Within HSE06 hybrid DFT, tetragonal Cu2GaGeLa (space group No. 107) is found to have a calculated band gap of 0.0 eV.

Within r2SCAN meta-GGA, tetragonal Cu2NbRu (space group No. 123) (on the lattice of NbRuIr2) is found to have a D(E) averaged from about 0.2 eV below to about 0.2 eV above EF of 0.669 states/eV per atom, a mean magnitude of the group velocity on the Fermi surface of 3.569 10⁵ m/s, a Drude ħω_p (rms average over x, y and z) of 4.443 eV, an in-plane Drude plasma frequency of 4.966 eV, a Drude plasma energy ħω_p along the c axis of 3.147 eV and a directionally averaged resistivity–mean free path product of 11.13 10⁻¹⁶ Ω m².

hexagonal AlB4Hf (space group No. 191) (2 + 2 superlattice) was studied in GGA-PBEsol, where its electron-phonon resistivity at 300 K equals 11 μΩ cm.

orthorhombic Rh5Sc (space group No. 65) was studied in HSEsol, where its calculated band gap equals 0.0 eV.

hexagonal PtTe2Ti6 (space group No. 189) was studied in mBEEF, where its average volume per atom equals 18 Å^3/atom.

tetragonal Ca2F2Te (space group No. 139) was studied in GGA-PBEsol (remark: doubtful: two programs disagree under PBEsol), where its c-axis phonon thermal conductivity κph at T = 300 K equals 3.138 W m⁻¹ K⁻¹.

NaZnAs (space group P-6m2) was studied in HSE06 hybrid DFT, where its average volume per atom equals 23 Å^3/atom.

orthorhombic Cu5Mg (space group No. 65) (on the lattice of MgNi5) was studied in HSE06 hybrid DFT, where its calculated band gap equals 0.0 eV.

Within HISS, tetragonal Al2PdV (space group No. 123) is found to have a calculated band gap of 0.0 eV.

Within r2SCAN meta-GGA, rhombohedral Pb7S5SeTe (space group No. 160) is found to have a lowest zone-centre optic mode frequency (negative when imaginary) of 11.70 cm⁻¹.

rhombohedral AlZn3 (space group No. 166) (+1.5% biaxial strain in the (0001) plane) was studied in GGA-PBEsol (remark: doubtful: the k-mesh, or the interpolation on it, may be too coarse), where its energy relative to the unstrained structure equals 3.367 meV atom⁻¹ and its ⟨σ∥⟩ (tension positive) equals 1.663 GPa.

Within GGA-PBEsol, tetragonal BaSr2Y (space group No. 123) is found to have a D(E) averaged from about 0.2 eV below to about 0.2 eV above EF of 1.369 states/eV per atom, a mean magnitude of the group velocity on the Fermi surface of 1.863 10⁵ m/s, a Voigt–Reuss–Hill shear modulus of 8.68 GPa, an E_Hill of 21.88 GPa, a C11 of 27.30 GPa and a C12 of 8.39 GPa.

Within OFR2, cubic ordered AlSb0.25As0.75 (space group No. 221) (remark: doubtful: the cell and its end members may not have kept one structure) is found to have a ΔH_mix relative to AlAs (Fm-3m) and AlSb (Fm-3m) of 54.63 meV atom⁻¹.

Within GGA-PBEsol, orthorhombic NiSi3TaZr (space group No. 38) is found to have a D(E) averaged from about 0.2 eV below to about 0.2 eV above EF of 0.518 states/eV per atom, a Voigt–Reuss–Hill shear modulus of 74.71 GPa, an E_Hill of 193.1 GPa, a νH of 0.293, an aggregate compressional wave velocity VP of 5.803 km s⁻¹ and a transverse wave speed cT in a polycrystalline solid of 3.142 km s⁻¹.

Within MN12-SX, 4H-Ag (space group P63/mmc) (+1% biaxial strain in the (0001) plane) is found to have a D(E) averaged from about 0.2 eV below to about 0.2 eV above EF of 0.244 states/eV per atom and a mean magnitude of the group velocity on the Fermi surface of 15.44 10⁵ m/s.

triclinic BCu2InSe2Te2 (space group No. 1) was studied in r2SCAN meta-GGA, where its lowest zone-centre optic mode frequency (negative when imaginary) equals 57.49 cm⁻¹.

Ge2SeS (space group Pmc21) was studied in r2SCAN+rVV10, where its average volume per atom equals 22 Å^3/atom.

Within r2SCAN meta-GGA, 3R-CuGaO2 (at 7.5 GPa) is found to have a static dielectric constant of 10.

Within DFT-LDA, ReFe2In (space group Fm-3m) (on the lattice of MnFe2In) is found to have a net magnetization of 0.4 μ_B/atom.

Within r2SCAN meta-GGA, tetragonal Ag2Au (space group No. 139) (+3% biaxial strain in the (001) plane) is found to have a D(E) averaged from about 0.2 eV below to about 0.2 eV above EF of 0.254 states/eV per atom, a mean magnitude of the group velocity on the Fermi surface of 12.46 10⁵ m/s and a ⟨σ∥⟩ (tension positive) of 1.402 GPa.

Li2Be2PAs (space group P-6m2) was studied in GGA-PBEsol, where its C13 equals 14.42 GPa, its C33 equals 47.84 GPa, its C44 equals 23.76 GPa, its νH equals 0.194, its aggregate compressional wave velocity VP equals 6.460 km s⁻¹ and its transverse wave speed cT in a polycrystalline solid equals 3.980 km s⁻¹.

cubic MoNb2Ti (space group No. 216) was studied in r2SCAN meta-GGA, where its C44 equals 21.31 GPa, its νH equals 0.416, its aggregate compressional wave velocity VP equals 5.232 km s⁻¹, its transverse wave speed cT in a polycrystalline solid equals 1.983 km s⁻¹ and its Debye temperature ΘD from the average sound velocity equals 260.9 K. Experimentally, MoNb2Ti (alloy, Im-3m) has a Debye temperature of 322 K (calorimetric, T^3 term of low-temperature heat capacity).

cubic LiPbRhTi (space group No. 216) was studied in PET-OMAD-S+D3(BJ) (machine-learned potential) (remark: without LO-TO splitting), where its highest phonon wavenumber at q = 0 (without LO–TO splitting) equals 400 cm⁻¹.

Within HSE06 hybrid DFT, tetragonal Au4BrClK6 (space group No. 139) is found to have a calculated band gap of 0.6 eV.